[r2SCAN+rVV10] InYTe2 (R-3m, rhombohedral) (remark: the crystal is unstable): energy to give off solid Te = 0.73 eV per Te atom
[r²SCAN] Ta4O5 (Cmmm, orthorhombic): volume = 12.2 Å³/atom
[HSE06] Sc2K3Sb3 (C2/m, monoclinic): calculated least direct gap = 1.62 eV
[r²SCAN] Cu2Li10BN5 (C2/m, monoclinic): formation energy = -0.49 eV/atom
[PBEsol+DMFT at 600 K] MnBeO2 (I-42d, tetragonal), double counting: following, kelvin: 600: magnetic ions' share of the states at the poorer edge of the gap by DMFT, taken as 0 if there is no gap or a wide band sets it = 0.0 %
[r²SCAN] UMn2P2 (I4/mmm): density = 8.56 g/cm³, energy above competing phases = 73 meV/atom, cohesive energy = 4.54 eV/atom, states at Fermi level = 0.55 per eV per atom
[r²SCAN] Re5VB3 (C222, orthorhombic), NM calculation: calculated band gap = 0.00 eV
[r²SCAN] Ga2Zn2Co (Pn-3m, cubic): volume = 16.2 Å³/atom
[HSEsol] AlTlSe2 (I-42d, tetragonal): formation energy = -0.79 eV/atom
[HSE06 with spin-orbit coupling] half-Heusler NiScSb: band gap with spin-orbit coupling in HSE06 = 0.35 eV, split-off energy of the valence edge in HSE06 = 0.155 eV, spin splitting at the valence edge in HSE06 = 0.000 meV, spin splitting at the conduction edge in HSE06 = 3 meV, Rashba coefficient of the conduction edge in HSE06 = 0.17 eV Å, share of the conduction edge's spins on one axis in HSE06 = 50 %; vs lab value: band gap 0.38 eV (Arrhenius fit of resistivity)
[PBE] NdBaLiTe3 (Cmcm, orthorhombic): volume = 34.2 Å³/atom
[r²SCAN] ZnCoGe (Imm2, orthorhombic): largest atomic moment = 0.49 μB, magnetisation = 0.05 T, size of the spin polarisation at Fermi level = 14 %
[r²SCAN] OsRu3Gd2 (P63/mmc, hexagonal): bulk modulus = 172 GPa
[r2SCAN+rVV10] TaOF3 (Cmcm, orthorhombic): formation energy = -3.44 eV/atom
[r2SCAN+U] Cr2RbF6 (Imma, orthorhombic): largest atomic moment = 3.10 μB, magnetisation = 0.00 T, lead of parallel spins over the best other order = -1 meV per magnetic atom
[r2SCAN, harmonic] NaAuF4 (P4/mcc), element: Au: lowest optical phonon at Γ (negative if imaginary) by r2SCAN = 32 cm⁻¹, highest phonon at Γ without the LO shift by r2SCAN = 599 cm⁻¹, lowest phonon among the waves that double the cell (negative if imaginary) by r2SCAN = -20 cm⁻¹, most imaginary phonon (negative, or 0 if there is none) by r2SCAN = -20 cm⁻¹, top of the phonon spectrum by r2SCAN = 653 cm⁻¹
[HSE06] Ag2CsPO4 (I-42m, tetragonal): calculated band gap = 2.96 eV
[r²SCAN] CdTi (P4/mmm, tetragonal): formation energy = -0.05 eV/atom
[r²SCAN] parakeldyshite (ZrNa2Si2O7): net magnetic moment = 0.00 μB/atom
[r2SCAN+U] V5MnO6 (C2/m, monoclinic): volume = 10.2 Å³/atom
[r²SCAN] Sr3TeS2 (C2/m, monoclinic): net magnetic moment = 0.00 μB/atom
[r²SCAN] Pt3IrGd2 (R-3m, rhombohedral): volume = 18.6 Å³/atom
[r²SCAN] TiCr2O6 (P42/mnm, tetragonal): largest atomic moment = 1.80 μB, magnetisation = 0.53 T, size of the spin polarisation at Fermi level = 100 %, lead of parallel spins over the best other order = 53.4 meV per magnetic atom
[r²SCAN] Li4Al3H12(BH4) (I-4): volume = 12.9 Å³/atom
[PBE] OsVSi (P63/mmc, hexagonal): net magnetic moment = 0.00 μB/atom
[r2SCAN+U+rVV10] Mn5Ga2Cl12 (Pm) (remark: the magnetic order is undecided): net magnetic moment = 1.32 μB/atom
[PBEsol+DMFT at 600 K with U = 8.5 eV and a fixed double counting, paramagnetic] Ni7Li2 (P-31m, trigonal), u: 8.5, double counting: fixed, kelvin: 600: paramagnet's gap by DMFT = 0.0 eV, mass enhancement by DMFT = 2.3, electronic heat capacity coefficient γ by DMFT, per formula unit = 97.3 mJ/(mol K²), paramagnet's largest lasting local moment along one axis by DMFT = 0.3 μB, largest instantaneous local moment along one axis by DMFT = 1.02 μB
[r²SCAN] CrTlS2 (R3m, rhombohedral): density = 6.42 g/cm³, cohesive energy = 3.71 eV/atom
[r2SCAN+U] RuCrSr2O6 (P4/mmm, tetragonal): calculated band gap = 0.58 eV
[r2SCAN+rVV10] AgK3I4 (P-421c, tetragonal): density = 4.14 g/cm³, energy above competing phases = 25 meV/atom, cohesive energy = 2.78 eV/atom
[r2SCAN+rVV10] CuFeI3 (C2221): density = 5.16 g/cm³, cohesive energy = 2.93 eV/atom
[PBE] NdLiS2 (R-3m, rhombohedral) (remark: 4f moments left out): net magnetic moment = 0.00 μB/atom